{"formula": "bismuth selenide chloride", "sg": "Pnma", "xc": "PBE+D3(BJ)", "volume per atom [A^3/atom]": 27.4}
{"formula": "Cu2MgHfS4", "sg": "P-3m1", "xc": "DFT-PBE", "electronic density of states near the Fermi level (within about 0.2 eV) [states/eV per atom]": 0.480}
{"formula": "TaNbC2", "sg": "P-6m2", "xc": "PET-OMat-S (machine-learned potential)", "lowest ω_opt(Γ) (< 0 if imaginary) [cm⁻¹]": 86.45}
{"formula": "Na₄Mg₂SeS₃", "sg": "Fmm2", "case": "+3% axial strain in the [010] direction", "xc": "WC", "calculated band gap Eg [eV]": 2.49}
{"formula": "SrBiS2F", "sg": "P4/nmm", "xc": "PBE+D3(BJ)", "remark": "doubtful", "mean electronic dielectric constant ε∞": 12.03, "n∞ (orientational average)": 3.468}
{"formula": "alpha-Cs3Sb2Cl9", "sg": "P321", "case": "-0.75% biaxial strain in the (11-20) plane", "xc": "SevenNet-0+D3(BJ) (machine-learned potential)", "volume per atom [A^3/atom]": 33.2, "expt.": "unstrained Cs3Sb2Cl9 (P321): volume = 33.68 Å³/atom (diffraction)"}
{"formula": "Sb₂SeTe₂", "case": "free-standing 2D crystal, in-plane εxx = εyy = +0.75%", "xc": "DFT-PBEsol", "remark": "without LO-TO splitting", "highest Γ-point phonon frequency [cm⁻¹]": 182}
{"formula": "ScBiO2Te", "sg": "I4mm", "case": "-1% biaxial strain in the (110) plane", "xc": "r2SCAN0", "calculated band gap Eg [eV]": 2.13}
{"formula": "Ti₄SSe₆Te", "sg": "P3m1", "xc": "PBE+D3(BJ)", "mass per unit volume [g/cm^3]": 5.487, "average nearest-neighbour interatomic distance [Å]": 2.535, "lattice constant a [Å]": 3.489, "lattice parameter c [Å]": 23.68, "mean Ti-site bond distance (CN = 6) [Å]": 2.552}
{"formula": "ZnSnO₂", "sg": "P4mm", "xc": "PBE0@PBE", "calculated band gap Eg [eV]": 2.98}
{"formula": "BeMg", "sg": "P6̄m2", "case": "under 8 GPa pressure", "xc": "DFT-PBE", "calculated band gap Eg [eV]": 0.00}
{"formula": "InOF", "sg": "Fddd", "xc": "r2SCAN+D3(BJ)-ATM", "calculated smallest direct gap [eV]": 2.175}